According to HSE06+D3, AgGaP2Se6 (space group #5) has a volume of 24 Å³ per atom. Experiment gives AgGaP2Se6 (P-31c) a volume of 23.44 Å³/atom (diffraction). At the TM level, hafnium dodecaboride (space group #225) shows a volume of 8 Å³ per atom. At the r2SCAN level, TiPd4Ni3Ge4 (space group #111) shows a volume of 14 Å³ per atom. At the MACE-MPA-0 (machine-learned potential) level, YLuO3 (space group #62) shows a volume of 14 Å³ per atom. At the r2SCAN level, HfWO4 (space group C2/m) shows a volume of 13 Å³ per atom. According to MACE-MPA-0 (machine-learned potential), NiPd7Cu2 (space group #38) has a volume of 14 Å³ per atom. At the r2SCAN level, PrGeSi (space group #74) (remark: doubtful: it relaxed to a cell whose proportions differ from the given one's by over 8%) shows a volume of 22 Å³ per atom. According to r2SCAN, Ti2ZnN (space group #194) has a volume of 13 Å³ per atom. At the r2SCAN level, W4Co8NiPt3 (space group #139) shows a volume of 12 Å³ per atom. At the PBEsol level, Y2Pt6P (space group #166) shows a volume of 17 Å³ per atom. At the rVV10 level, Hf5SSe8Te (space group Cm) shows a volume of 26 Å³ per atom. At the PBEsol level, YScPt (space group P-62m) shows a volume of 22 Å³ per atom.